Computed values

At the PBEsol level, ZrTiVN3 (P312) shows a total magnetic moment per atom of 0.2 μB per atom.
According to r²SCAN+rVV10, trigonal VMoSe₃Te (P3m1) has a total magnetic moment per atom of 0.2 μB per atom.
At the LAK level, Co3PtNi2 (P3m1) shows a total magnetic moment per atom of 1.2 μB per atom.
At the r2SCAN level, tetragonal iron dioxide (P4₂nm) shows a total magnetic moment per atom of 0.0 μB per atom.
According to PBEsol, BaGd2O3 (C2/m) has a total magnetic moment per atom of 0.0 μB per atom.
At the N12 level, NdSF (Cmme) shows a total magnetic moment per atom of 0.0 μB per atom.
At the WC level, cubic Mn₂CoAl (F4̄3m) (under uniaxial strain of -1% in the [001] direction) shows a total magnetic moment per atom of 1.9 μB per atom. When unstrained Mn2CoAl (F-43m) is measured, the saturation moment per atom is 0.4825 μB (polycrystal, spontaneous magnetisation from isotherms at 2 K up to 10 T).
According to r2SCAN, Ge2MoSiO6 (R3) has a total magnetic moment per atom of 0.2 μB per atom.
According to LDA, Co3NCl2I (Pm) has a total magnetic moment per atom of 0.5 μB per atom.
At the HISS level, Ni9CdIn2 (P-3m1) (remark: doubtful: the cell isn't fully relaxed) shows a total magnetic moment per atom of 0.7 μB per atom.
According to PBEsol, L10 FePt (P4/mmm) (at 3 GPa) has a total magnetic moment per atom of 1.6 μB per atom. In the lab, FePt (P4/mmm) at ambient pressure shows a net moment of 1.7 μB/atom.
At the PBEsol level, MnSc2O (R3m) shows a total magnetic moment per atom of 0.6 μB per atom.
At the rVV10 level, monoclinic Cu₃AuF₈ (C2/m) (remark: not the ground state) shows a total magnetic moment per atom of 0.2 μB per atom.
According to r2SCAN, cubic TaZrMn₄ (F4̄3m) (cell parameters taken from HfZrMn₄) has a total magnetic moment per atom of 0.9 μB per atom.
According to HSE06, cubic NiZrF₆ (Fm3̄m) (under biaxial strain of -1.5% in the (001) plane) has a total magnetic moment per atom of 0.2 μB per atom.
At the LDA level, CrTiSi3C5 (P3m1) shows a total magnetic moment per atom of 0.2 μB per atom.
At the GAM level, NiCN2 (R-3m) (-4.5% biaxial strain in the (0001) plane, other dimensions held) shows a total magnetic moment per atom of 0.0 μB per atom.
According to r2SCAN, cubic Ni₇Cu (Fm3̄m) has a total magnetic moment per atom of 0.6 μB per atom.
At the HSE06 level, hexagonal MnAu₅ (P6̄2m) (under an applied pressure of 3 GPa) shows a total magnetic moment per atom of 0.8 μB per atom.
At the LDA+SOC level, cubic ZrCo₄Sn (F4̄3m) shows a total magnetic moment per atom of 0.5 μB per atom.
At the SCAN level, MgVFe4 (F-43m) (remark: doubtful) shows a total magnetic moment per atom of 1.2 μB per atom.
At the HSE06 level, cubic Nb₃CrC₄ (Pm3̄m) (under biaxial strain of +1% in the (001) plane) shows a total magnetic moment per atom of 0.3 μB per atom.
At the r2SCAN level, rhombohedral Ti₃Ga₂ (R3̄m) shows a total magnetic moment per atom of 0.3 μB per atom.
According to HSE06, rhombohedral Nd₂Ir₃Pt (R3̄m) has a total magnetic moment per atom of 1.0 μB per atom.
At the LDA level, full-Heusler MnCo₂Al shows a total magnetic moment per atom of 1.0 μB per atom. As measured, MnCo2Al (Fm-3m) has a saturation moment per atom of 1 μB.
According to WC, trigonal MoCdInF₆ (P312) has a total magnetic moment per atom of 0.3 μB per atom.
According to HSE12s, cubic CoW (Pm3̄m) (remark: not the ground state) has a total magnetic moment per atom of 1.2 μB per atom.
At the PBEsol level, cubic Sr₂RuGaO₆ (Fm3̄m) (remark: not the ground state) shows a total magnetic moment per atom of 0.3 μB per atom.
According to rVV10, CuC4N2H4Cl2 (C2/m) (at 1.5 GPa) has a total magnetic moment per atom of 0.1 μB per atom.
At the PBEsol+SOC level, tetragonal Ti₃RhCo₂ (P4/mmm) (remark: doubtful) shows a total magnetic moment per atom of 0.1 μB per atom.
At the HSE06 level, Fe5Sn (Cmmm) (on the lattice of Fe5Ge) shows a total magnetic moment per atom of 2.3 μB per atom.
According to optB86b-vdW, NbMoSeTe3 (P3m1) (remark: doubtful: a missing or small moment may come from starting with too little spin, or none) has a total magnetic moment per atom of 0.0 μB per atom.